DFT results

| crystal | symmetry | system | functional | remark | result | expt. |
|---|---|---|---|---|---|---|
| tetragonal Fe2VCSn | P4/mmm | - | PET-OMat-S (machine-learned potential) | not the ground state | Voigt–Reuss–Hill shear modulus 69.16 GPa; VRH Young's modulus 174.8 GPa; elastic stiffness coefficient c11 259.1 GPa; elastic stiffness coefficient c12 61.73 GPa; elastic stiffness coefficient c13 53.74 GPa; elastic stiffness coefficient c33 252.2 GPa | - |
| hexagonal Zr2FeSi3 | P63/mmc | - | SevenNet-0 (machine-learned potential) | - | ΔE_f -0.75 eV per atom | - |
| tetragonal CdVO3 | I4/mcm | - | DFT-r2SCAN | - | D_calc 6.591 g/cm³; average nearest-neighbor distance ⟨d_NN⟩ 2.000 Å; lattice parameter a 5.310 Å; cell length c 7.555 Å; average of the 6 shortest interatomic distances from the V site 1.921 Å | - |
| tetragonal Sr2PdLi | P4/mmm | - | vdW-DF2 | - | bulk modulus B_0 23 GPa | - |
| Pb2Si5C4Ge3 | R3m | at 1 GPa | MACE-MPA-0 (machine-learned potential) | - | average volume per atom 16.5 Å³/atom | - |
| monoclinic AlNbO4 | P2/c | - | DFT-r2SCAN | - | bulk modulus B_0 221 GPa | - |
| tetragonal Sc3Cu2Hg | P4/mmm | - | SG4 | - | calculated energy band gap 0.00 eV | - |
| hexagonal Mg2AgAl | P63/mmc | - | SevenNet-l3i5 (machine-learned potential) | - | bulk modulus B_0 51 GPa | - |
| rhombohedral Sr3Ca5Ni2S12 | R32 | - | vdW-DF3-opt2 | - | CBM effective mass 0.54 m0 | - |
| B1 GaAs | - | - | DFT-HSE06 | - | bulk modulus B_0 84 GPa | GaAs (F-43m): bulk modulus = 75.4 GPa (single crystal, 298 K, from single-crystal elastic constants) |
| rhombohedral Sb2Ga2Se3Te3 | R3m | - | r2SCAN+D3(BJ) | - | ΔE_f -0.27 eV per atom | - |
| hexagonal PuZn2 | P6/mmm | - | SevenNet-l3i5 (machine-learned potential) | doubtful: it relaxed to a cell whose proportions differ from the given one's by over 8% | Voigt–Reuss–Hill shear modulus 37.88 GPa; VRH Young's modulus 100.5 GPa; elastic stiffness coefficient c11 130.0 GPa; elastic stiffness coefficient c12 66.87 GPa; elastic stiffness coefficient c13 77.45 GPa; elastic stiffness coefficient c33 178.6 GPa | - |
| tetragonal MgSc2Rh | P4/mmm | - | PET-OMat-S (machine-learned potential) | - | wavenumber of the lowest-lying optical phonon at the Brillouin zone centre (negative if imaginary) 119.5 cm-1 | - |
| trigonal Mg2PbCl6 | P-31m | +1.5% biaxial strain in the (0001) plane | DFT-HSE06 | - | calculated direct band gap 5.255 eV; elastic strain energy 2.066 meV atom⁻¹; mean in-plane normal stress in the tension-positive convention 0.909 GPa | - |
| Bi2Ge3O9 | P63/m | -2.4% biaxial strain in the (11-20) plane | r2SCAN+D3(BJ) | - | CBM effective mass 1.05 m0 | - |
| tetragonal RuMn | P4/mmm | - | DFT (LDA) | - | electronic density of states near the Fermi level (within about 0.4 eV) 1.238 states/eV per atom; largest single-site spin moment (m_max) 1.021 Bohr magnetons | - |
| monoclinic Sr2Ni4Mg3Zn3 | P2/m | - | HISS | - | calculated energy band gap 0.00 eV | - |
| body-centered cubic Ag3PO4 | - | - | DFT-PBEsol | - | median photon energy of the optical transitions 6.478 eV | - |
| tetragonal CoNi3Pt4 | I4/mmm | - | PBEsol+DMFT | - | largest long-lived d-shell local moment in the paramagnetic state 1.330 Bohr magnetons; largest instantaneous d-shell magnetic moment 1.817 Bohr magnetons; quasiparticle mass enhancement 1/Z 2.038 | - |
| rhombohedral Ga7P6Sb | R3m | - | mBEEF | doubtful: it includes the strain energy of another functional's geometry | ΔE_f -0.38 eV per atom | - |
| dhcp Co | - | no spin | DFT-PBEsol | - | average volume per atom 9.8 Å³/atom | Co (Fm-3m): volume = 11.17 Å³/atom (diffraction) |
| hexagonal BaSrRu2O6 | P63/mmc | at 2 GPa | DFT-PBEsol | - | average volume per atom 12.6 Å³/atom | - |
| orthorhombic Ce2Ag2O2TeS | Imma | - | SOGGA | - | magnetic moment 0.25 Bohr magnetons per atom | - |
| Sc2AgZn | Cmcm | - | PET-OMat-S (machine-learned potential) | without LO-TO splitting | ω_max(Γ) 216 cm-1 | - |